Calculated properties

According to r²SCAN+U, hexagonal FeInO3 in P63/mmc has a volume of 12 Å³/atom. Experiment gives it a volume of 11.67 Å³/atom (296 K, diffraction).

According to r²SCAN+rVV10, Tl8S3I2 in C2/m has a volume of 35 Å³/atom.

According to r²SCAN, γ-triphosphorus pentanitride has a volume of 9 Å³/atom. In experiments on it, the volume is 9.25 Å³/atom (diffraction).

At the r²SCAN+rVV10 level, CsDy2Cu3S5 (cesium dysprosium copper sulfide) in Cmcm shows a volume of 21 Å³/atom. In experiments on it, the volume is 21.55 Å³/atom (diffraction).

According to r²SCAN, γ-sodium borohydride has a volume of 9 Å³/atom.

At the r²SCAN level, the Mn-Ni-Al compound MnNi4Al3 in Im-3m shows a volume of 12 Å³/atom.

According to r²SCAN, calcium ferrite-type NaRh2O4 has a volume of 10 Å³/atom. Experiment gives it a volume of 10.51 Å³/atom (diffraction).

At the r²SCAN level, ThNi2Ge2 in I4/mmm shows a volume of 17 Å³/atom.

According to r²SCAN, the Ti-Mo-Al compound Ti2MoAl in P4/mmm has a volume of 16 Å³/atom.

According to r²SCAN, NaNi4H8 (sodium nickel hydride) in C2/m has a volume of 9 Å³/atom.

According to r²SCAN, LaAu in Pnma has a volume of 28 Å³/atom.

According to r²SCAN+rVV10, Ca3UAs4 (calcium uranium arsenide) in I4/mmm has a volume of 25 Å³/atom.

According to r²SCAN, Sr2GdCu3O7 (strontium gadolinium copper oxide) in Pmmm has a volume of 13 Å³/atom.

According to r²SCAN, the Ti-Nb-Mo compound Ti2NbMo2 in R-3m has a volume of 16 Å³/atom.

At the r²SCAN level, Ca2BN2Cl in Pnma shows a volume of 17 Å³/atom. As measured, it has a volume of 16.94 Å³/atom (diffraction).

According to r²SCAN, Li5Cu2Fe5O12 (lithium copper iron oxide) in C2 has a volume of 9 Å³/atom.

At the r²SCAN+U level, CaLaFeSbO6 in P1 shows a volume of 13 Å³/atom.

At the r²SCAN level, K2HfTeO6 in R3 (no spin) shows a volume of 16 Å³/atom.

According to HSEsol, NiTeO3 (nickel tellurite) in Pnma has a volume of 11 Å³/atom.

According to r²SCAN, Ti2ReB2 in P4/mbm has a volume of 11 Å³/atom. In experiments on it, the volume is 11.09 Å³/atom (diffraction).

According to r²SCAN, NiTiTeO6 in P42nm has a volume of 11 Å³/atom.

According to r²SCAN, SrIr2Ge2 (strontium iridium germanide) in I4/mmm has a volume of 19 Å³/atom.

According to r²SCAN, the Ta-Mo-Os compound Ta3Mo2Os in Cmmm has a volume of 16 Å³/atom.

According to r²SCAN, AgAl3As2Te2 in P-4m2 has a volume of 27 Å³/atom.